formula	symmetry	system	experiment	method	remark	result
alpha-quartz silicon(IV) oxide	P3₁21, #152	-	volume 12.58 Å³/atom (diffraction)	DFT (PBE)	-	cell volume per atom 13.3 Å³ per atom
gallium monoselenide (GaSe)	-	sheet, uniaxial strain εxx = +1%, x ∥ shortest lattice vector	-	DFT (r2SCAN)	-	lowest optical-branch frequency at the BZ center (negative for an imaginary mode) 56.61 cm⁻¹
NaSnP	P63mc	-	-	RPBE	-	electron effective mass m* 0.28 m_0
In₂Al₂As₃Sb	Pm, #6	-	-	DFT (r2SCAN)	-	formation energy -0.42 eV atom⁻¹
Nb3Rh	Pm-3n	-	-	DFT (PBE)	-	electronic DOS in a window of about ±0.2 eV centered on the Fermi energy 0.764 states/eV per atom
In₂AsSb	P3m1, #156	at 4.5 GPa	-	AM05	-	lowest optical-branch frequency at the BZ center (negative for an imaginary mode) 20.22 cm⁻¹
K₄Cl₃Br	R-3m, #166	-	-	PBE+D3	-	formation energy -2.12 eV atom⁻¹
Ag₂Cu₂SeTe	P4mm, #99	using the Na₂Cu₂SeTe cell parameters	-	DFT (r2SCAN)	-	electronic DOS in a window of about ±0.2 eV centered on the Fermi energy 0.095 states/eV per atom
Ta₂W₃NbC₆	Cm, #8	-	-	PET-OMat-S (machine-learned potential)	-	formation energy -0.21 eV atom⁻¹
MnCoPd3Ni3	P-4m2	+1% uniaxial strain along [001]	-	SevenNet-l3i5 (machine-learned potential)	-	ΔE vs. the undeformed cell 0.455 meV per atom; uniaxial stress (tension positive) 1.149 GPa
Zr₂InC MAX phase	P6₃/mmc, #194	biaxially strained by -3% in the (0001) plane	-	r²SCAN+rVV10	-	calculated bandgap energy 0.00 eV
Sr₂TiIrO₆	P4/mmm, #123	-	-	DFT (LDA)	-	bulk elastic modulus 214 GPa
Sc3PbC	Pm-3m	-	-	DFT (r2SCAN)	-	electronic DOS in a window of about ±0.2 eV centered on the Fermi energy 0.500 states/eV per atom; G_VRH 82.38 GPa; Hill Young's modulus EH 195.0 GPa; C11 221.7 GPa; C12 43.37 GPa; C44 78.13 GPa
CsCl-type lead monoselenide	-	-	-	vdW-DF-cx	doubtful	electronic DOS in a window of about ±0.2 eV centered on the Fermi energy 0.387 states/eV per atom
Ge₂SeTe	Cm, #8	biaxially strained by -1% in the (010) plane	-	DFT (r2SCAN)	-	mh* (harmonic average over directions) 0.200 m_0; ΔE vs. the undeformed cell 1.344 meV per atom; ⟨σ∥⟩ (tension positive) -0.752 GPa
NaHg3	Pm-3m	on the lattice of NaPb3	-	LDA (VWN)	-	electronic DOS in a window of about ±0.2 eV centered on the Fermi energy 0.343 states/eV per atom